Calculated properties

LiIn2AsSe2 (I-4m2) by r²SCAN+rVV10 -> volume 26.6 Å³ per atom
rhombohedral B₂V (R-3m) by r2SCAN -> volume 8.3 Å³ per atom; vs experimental value: B2V (P6/mmm): volume 7.82 Å³/atom (diffraction)
BOF (Cmc21) by r²SCAN+rVV10 -> volume 9.8 Å³ per atom
monoclinic Cr₃MnNaS₆ (C2) by HSE06 -> volume 18.1 Å³ per atom
LiMn2O4 (Fd-3m) by r2SCAN -> volume 9.4 Å³ per atom; vs experimental value: volume 9.92 Å³/atom (diffraction)
CsAs3F10 (P21) by r2SCAN -> volume 19.2 Å³ per atom
trigonal FeGeKO₄ (P321) by r²SCAN+U -> volume 16.7 Å³ per atom
hexagonal AuBi₃Ca₅ (P6₃/mcm) by r2SCAN -> volume 30.0 Å³ per atom
hexagonal La₃P₂Pd₃Zn (P6₃/mmc) by r2SCAN -> volume 21.9 Å³ per atom
monoclinic Ca₂HfO₆Zr (P2₁/c) by r2SCAN -> volume 12.8 Å³ per atom
rhombohedral MnO₃Tc (R3) by r²SCAN+U -> volume 11.2 Å³ per atom
monoclinic Cl₉Pd₂Rb₅ (P2/m) by r²SCAN+rVV10 -> volume 31.6 Å³ per atom
rhombohedral LuMg₂O₆Ta (R3) by r2SCAN -> volume 11.4 Å³ per atom
ScFe2Sn2 (Pbcm) by PBE -> volume 17.8 Å³ per atom
tetragonal Ni₆PdPt (P4/mmm) by PBE -> volume 12.2 Å³ per atom
orthorhombic CuNaSe₃Zr (Cmcm) by PBE -> volume 22.5 Å³ per atom